Simulation summary

Calculations on Mg$_{3}$N$_{2}$ (#194) with HSE12 yield a theoretical band gap of 2.91 eV. Measurements on Mg3N2 (Ia-3) find a band gap of 2.8 eV.
With AM05, we obtain for the (110) FePdAl$_{2}$ surface (#123) (6.2 Å film) a net magnetic moment of 0.38 μB per atom.
With LAK, we obtain for SrP$_{3}$ (#12) a volume of 23.0 Å³ per atom.
Calculations on Cs2GeBr3Cl2I (Cm) with AM05 (remark: doubtful: it includes the strain energy of another functional's geometry) yield an energy of mixing from Cs2GeCl5I and Cs2GeBr5I in the I4mm structure of 2.357 meV/atom.